Calculated properties

As measured, Al2Te3 (hexagonal, P63mc) has a band gap of 2.2 eV.
Task: estimate the HSE06 hybrid DFT result for orthorhombic Al₂Te₃ (#44).
Answer: calculated minimum direct band gap 1.792 eV and harmonic mean of the directional hole effective masses 0.670 m_0

Task: estimate the GGA-PBEsol result for trigonal CoIr (#156).
Answer: cell volume per atom 12.5 A^3/atom

Task: estimate the GGA-PBEsol result for orthorhombic Fe₃PtNi₄ (#47) (+1% uniaxial strain along [100], other dimensions held).
Answer: density of electronic states g(E) within roughly 0.2 eV on either side of the Fermi level 0.881 states/eV per atom, spin polarization near the Fermi level -58.81 %, maximum atom-resolved spin moment 2.847 μ_B, total energy per atom referenced to zero strain 1.250 meV atom⁻¹ and uniaxial stress (tension positive) 3.849 GPa

Q: What does GFN1-xTB (tight binding) give for Ge4Si5C3 (P3m1) (+1.6% biaxial strain in the (0001) plane)?
A: The cell volume per atom is 17.7 A^3/atom.

Q: What does optB88-vdW give for tetragonal NbRu₂Cu (#123) (on the lattice of NbRu2Pt)?
A: The density of electronic states g(E) within roughly 0.2 eV on either side of the Fermi level is 1.103 states/eV per atom and the average electron speed at the Fermi level is 3.121 10⁵ m/s.

Task: estimate the r2SCAN meta-GGA result for monoclinic Li₂BaSnSTeSe₂ (#8).
Answer: harmonic mean of the directional hole effective masses 0.824 m_0

Q: What does MS-PBEl give for monoclinic In₂BiSb (#11) (+1.5% biaxial strain in the (100) plane)?
A: The density of electronic states g(E) within roughly 0.2 eV on either side of the Fermi level is 0.362 states/eV per atom.

Task: estimate the PBEsol+SOC result for cubic TiAg (#221).
Answer: density of electronic states g(E) within roughly 0.2 eV on either side of the Fermi level 0.968 states/eV per atom, maximum atom-resolved spin moment 0.684 μ_B and highest atom-resolved orbital moment mL in absolute value 0.003 μ_B

Task: estimate the rVV10 result for triclinic C₆H₄ClNO₂ (#1) (at 2 GPa) (remark: doubtful).
Answer: harmonic mean of the directional hole effective masses 3.922 m_0

Q: What does PET-OMat-S (machine-learned potential) give for tetragonal Ti₄MoCo₃ (#123)?
A: The cell volume per atom is 13.9 A^3/atom.

Task: estimate the MACE-MPA-0 (machine-learned potential) result for trigonal SrZrTeO₆ (#149).
Answer: lowest zone-center optical phonon frequency (negative if imaginary) 93.19 1/cm

Task: estimate the PBEsol+SOC result for tetragonal LaRuCrSi₂ (#119).
Answer: magnetization M 0.41 μ_B/atom

Q: What does PET-OMat-S (machine-learned potential) give for HfPd3Si4 (Pm) (remark: without LO-TO splitting)?
A: The top zone-centre optical mode is 345 1/cm.

Q: What does HSE06 hybrid DFT give for orthorhombic In₂AlPAs₂ (#44)?
A: The calculated minimum direct band gap is 1.213 eV.

Task: estimate the GGA-PBEsol result for monoclinic ordered K₀.₅Rb₀.₅CdIrCl₆ (#5).
Answer: formation enthalpy -1.08 eV atom⁻¹

In experiments on C10H8N2 (P21/c), the volume is 10.67 Å³/atom (100 K, diffraction).
Task: estimate the r²SCAN+D3(BJ) result for C10H8N2 (P21/c).
Answer: cell volume per atom 10.1 A^3/atom